Calculated properties

Crystal  Symmetry  System  Theory  Remark  Result  experiment
Si2C3  -  thin (001)-oriented layer, thickness ≈ 8 Å, Ge substituted for the outermost Si  DFT (PBE)  -  WF 4.81 eV  -
ordered Ga0.4Al0.6Sb  Cm, No. 8  -  DFT (PBEsol)  doubtful: it relaxed to a cell whose proportions differ from the given one's by over 8%  formation enthalpy -0.13 eV/atom  -
bulk Janus 3R-molybdenum sulfoselenide  -  -  PBE+D3(BJ)  -  compression modulus 60 GPa  -
titanium orthosilicate  F-43m, No. 216  -  PBEsol+U  doubtful: the cell's symmetry or starting geometry may have kept it from a lower structure  V/N 20.9 Å3/atom  -
Li3ZnSn  R3m  -  DFT (PBE)  -  formation enthalpy -0.32 eV/atom  -
FeB-type HfSi  Pnma  (100) surface, 10.4 Å film  DFT (PBE)  -  average nearest-neighbour interatomic distance 2.565 angstrom; slab thickness d between the centres of the outermost atoms 8.714 angstrom; minimum distance between any two atoms 2.444 angstrom  -
B27 titanium monosilicide  -  -  DFT (PBEsol)  -  lattice parameter along the a axis 6.452 angstrom; b lattice parameter 3.623 angstrom; c lattice constant 4.964 angstrom; density 4.348 g/cm3; average nearest-neighbour interatomic distance 2.468 angstrom; minimum distance between any two atoms 2.391 angstrom  a = 6.55, b = 3.64, c = 4.99 Å (published cell of synthetic TiSi, on the paper's own axes), density = 4.34 g/cm³ (FeB type)
ordered Si0.125Ge0.875  P-42m, No. 111  neutral Ge vacancy (site 1 of 3), biaxially strained by -1.5% in the (001) plane, cell of 32 atoms  DFT (PBE)  -  calculated highest occupied to lowest unoccupied eigenvalue gap 0.000 eV  -
HfMoCo4  F-43m, No. 216  neutral Co antisite on the Mo site, 24-atom cell, chemical potentials of the pure elements  DFT (PBEsol)  -  ΔE_f 0.14 eV  -
W2CuAl5  Cmmm  Cr substituting for W (next to 12 Al), under +1.6% of biaxial strain in the (110) plane, 25% Cr  BLYP  -  DOS near E_F (about ±0.4 eV) 0.268 states/eV per atom; spin polarization near the Fermi level 11.16 %; total spin magnetic moment of the cell 0.132 μB; largest single-site spin moment (m_max) 0.218 μB  -
SnGe  F-43m  -  DFT (PBEsol)  doubtful  DOS near E_F (about ±0.2 eV) 0.044 states/eV per atom  -
tungsten(IV) telluride  -  neutral Te vacancy in a sheet, supercell of 36 atoms  HSE06 hybrid DFT  doubtful  electron affinity (EA) 3.61 eV  -
MgCo6Si6  P6/mmm, No. 191  -  PET-OMat-S (machine-learned potential)  -  V/N 11.9 Å3/atom  -
MgZn2O3  P6_3mc, No. 186  neutral Zn antisite on the Mg site, supercell of 48 atoms  r2SCAN meta-GGA  -  mean outward NN displacement Δr around the defect 0.013 angstrom; largest host-atom relaxation distance 0.021 angstrom  -
WC-type tantalum(III) nitride  -  (11-20) surface plane, 7.3 Å thick  PET-OMAD-S (machine-learned potential)  -  specific surface energy 3.09 J m⁻²  -
fcc titanium  -  (110) surface plane, 10.0 Å thick  DFT (PBEsol)  -  WF 3.40 eV  Ti (hcp, P63/mmc): work function = 4.33 eV
TiTaAl6  Cmmm, No. 65  -  DFT (PBE)  -  DOS near E_F (about ±0.4 eV) 0.316 states/eV per atom  -
CoFe  Cmmm  (100) surface, 7.0 Å film  r2SCAN meta-GGA  -  total magnetic moment per atom 2.39 μB/atom  -
Al2GaAs3  Imm2, No. 44  -  DFT (PBE)  -  V/N 23.8 Å3/atom  -
CuAu-I In0.5Al0.5As  -  Pb substitutional on Al, +3% biaxial strain in the (001) plane, 1/8 doping  MACE-MPA-0 (machine-learned potential)  -  energy of substitution 1.31 eV  -
chalcostibite copper antimony disulphide  Pnma, No. 62  -  r2SCAN meta-GGA  -  lattice parameter along the a axis 6.082 angstrom; b lattice parameter 3.793 angstrom; c lattice constant 14.56 angstrom  a = 6.018, b = 3.796, c = 14.495 Å (diffraction, on the paper's own axes)
potassium hexahydridoplatinate(IV)  Fm-3m, No. 225  neutral H vacancy, 36-atom cell, chemical potentials of the pure elements  AM05  -  ΔE_f 1.57 eV  -
TiGeSi  C2/c, No. 15  (001) surface plane, 6.5 Å thick  PET-MAD-S 1.6 (machine-learned potential)  -  specific surface energy 1.71 J m⁻²  -
titanium(IV) oxide  P3_121, No. 152  (10-11) surface plane, 3.9 Å thick  r²SCAN+rVV10  -  electron affinity (EA) 4.66 eV  TiO2 (phase not stated): electron affinity = 4.1 eV